Simulation summary

CrNi3 in Pmmm, (001) in-plane biaxial strain of +0.5% by TASK => average DOS within approximately ±0.2 eV of the Fermi level 1.294 states/eV per atom, Fermi-surface average of vF 1.899 10⁵ m/s, spin polarisation of the electronic states near the Fermi level 13.39 %, maximum site-projected spin moment 2.814 μB
C6H3I2NSe3 in P-1, +1.5% [010] uniaxial strain by HSE06+D3 => calculated minimum direct band gap 1.030 eV, strain energy Es 0.029 meV/atom, σ (uniaxial, tension positive) 0.100 GPa
Co2S in Cmcm, [001]–[100] shear strain: +4.5% by PBEsol+DMFT => largest paramagnetic-state d-shell local moment at long times 0.322 μB, maximum equal-time d-shell moment 1.500 μB, mass enhancement m*/m 1.638
B2S2O9 in C2 by HSE06+D3 => calculated energy band gap 9.33 eV
Co3HgZn2Zr3 in Amm2, (001) in-plane biaxial strain of -4.5% by HISS => net spin moment 0.37 μB per atom
chalcopyrite MgP2Si, -1.5% [110] uniaxial strain by LAK => calculated energy band gap 2.06 eV [measured: unstrained MgP2Si (chalcopyrite, I-42d): band gap 2.34 eV (UV-vis-NIR transmittance)]
CrLiO4Rb in P63 by PET-OMat-S (machine-learned potential) => elastic tensor component C44 13.25 GPa, ν_VRH 0.280, polycrystalline longitudinal sound velocity 4.003 km/s, polycrystalline transverse sound velocity 2.212 km/s, Debye temperature (elastic) 284.0 K
Mg2RuCu in P4/mmm by PET-OMat-S (machine-learned potential) => average volume per atom 15.2 Å3/atom
CuMoNi2 in P4/mmm by PET-OMat-S (machine-learned potential) => bulk modulus B0 188 GPa
stannite CdCu2GeSe4 in I-42m by r2SCAN+D3(BJ) (remark: doubtful: it includes the strain energy of another functional's geometry) => ΔHf -0.39 eV/atom
MgGa6Al in P4/mmm by hybrid DFT (HSE06) => calculated energy band gap 0.00 eV
WZn7 in Fm-3m by HSEsol => average DOS within approximately ±0.2 eV of the Fermi level 0.182 states/eV per atom
alpha-PbO2-type O2Sn, (100) in-plane biaxial strain of -4.5% by DSH => calculated minimum direct band gap 4.293 eV, median photon energy hν for optical transitions 12.49 eV [measured: O2Sn (Pbcn): band gap 3.74 eV (film, optical transmission)]
Ca6N6OW2 in R-3, at p = 9 GPa by DD-r2SCANH => calculated energy band gap 2.29 eV
AuFe2Pd6 in Fmmm, alternating spin-up and spin-down (100) planes by DFT (PBEsol) => average DOS within approximately ±0.4 eV of the Fermi level 1.048 states/eV per atom, maximum site-projected spin moment 3.201 μB, relative energy vs. the run started from ferromagnetic order 98.28 meV per Fe atom
AsFe2Ni9 in P4/mmm by MACE-MPA-0 (machine-learned potential) => arithmetic mean of the Voigt and Reuss shear moduli 83.29 GPa, Hill-averaged Young's modulus 219.6 GPa, elastic tensor component C11 280.7 GPa, elastic tensor component C12 160.4 GPa, elastic tensor component C13 160.8 GPa, elastic tensor component C33 286.1 GPa
Cu3In2 in C2/m by PET-OMAD-S (machine-learned potential) => lowest q = 0 optical phonon frequency ν_opt (minus sign if imaginary) 42.72 cm-1
SC16 AlAs, using the GaAs cell parameters by DFT (PBEsol) => elastic tensor component C44 44.19 GPa, ν_VRH 0.260, polycrystalline longitudinal sound velocity 5.668 km/s, polycrystalline transverse sound velocity 3.230 km/s, Debye temperature (elastic) 388.6 K [measured: unstrained AlAs (F-43m): longitudinal speed of sound 5.7 km/s (approximate, derived from GaAs/AlAs superlattice line frequencies with elastic model, along growth axis, Raman folded acoustic phonons); unstrained AlAs (cubic, F-43m): Debye temperature 417 K (300 K); unstrained AlAs (zincblende, F-43m): Poisson's ratio 0.3]
AlCu3Pt4 in I4/mmm, (001) in-plane biaxial strain of -2% by AM05 => average DOS within approximately ±0.2 eV of the Fermi level 0.420 states/eV per atom
AlGa2P3 in Cm, Cm ordering, 44% unlike pairs by GFN1-xTB (tight binding) => average volume per atom 22.1 Å3/atom
Nb6O16Sr in Amm2 by hybrid DFT (HSE06) => average volume per atom 12.8 Å3/atom
AlAs2In5N4 in P3m1, using the In5AlN4P2 cell parameters by hybrid DFT (HSE06) => average DOS within approximately ±0.4 eV of the Fermi level 0.081 states/eV per atom
I4KSb in C2/m, (100) in-plane biaxial strain of +1.5% by rev-vdW-DF2 => strain energy Es 1.166 meV/atom, average in-plane stress (tensile positive) 0.293 GPa
Pb4SnSe2Te3 in Imm2, +1.5% biaxial strain in the (010) plane by GFN1-xTB (tight binding) => average volume per atom 28.4 Å3/atom
Fr2H4Ni in I4/mmm by PET-MAD-S 1.6 (machine-learned potential) => arithmetic mean of the Voigt and Reuss shear moduli 6.65 GPa, Hill-averaged Young's modulus 17.10 GPa, elastic tensor component C11 20.90 GPa, elastic tensor component C12 8.10 GPa, elastic tensor component C13 7.51 GPa, elastic tensor component C33 34.35 GPa
As2C2NbTa5 in Amm2 by TM (remark: doubtful: it includes the strain energy of another functional's geometry) => ΔHf -0.62 eV/atom
Bi2O6SrTi in R3 by AM05 (remark: doubtful) => electron effective mass 1.74 m_0
AuLa2LiO2Se2 in P-4m2 by hybrid DFT (HSE06) => ΔHf -2.36 eV/atom
Nb5MoCo4 in P4/mmm, -1.5% biaxial strain in the (001) plane, other dimensions held by DFT (PBEsol) => average DOS within approximately ±0.2 eV of the Fermi level 1.127 states/eV per atom, strain energy Es 11.97 meV/atom, average in-plane stress (tensile positive) -8.463 GPa
AgLaZn2 in Fm-3m by PET-OMat-S (machine-learned potential) => ΔHf -0.27 eV/atom
AuBr5C3ClN in P21/m by MS-B86bl (remark: doubtful: the cell's symmetry or starting geometry may have kept it from a lower structure) => harmonic mean of the directional hole effective masses 2.473 m_0
Cl12ReTe2 in P-1, +2.4% axial strain along [001] at fixed cross-section by r2SCAN-L => calculated energy band gap 1.20 eV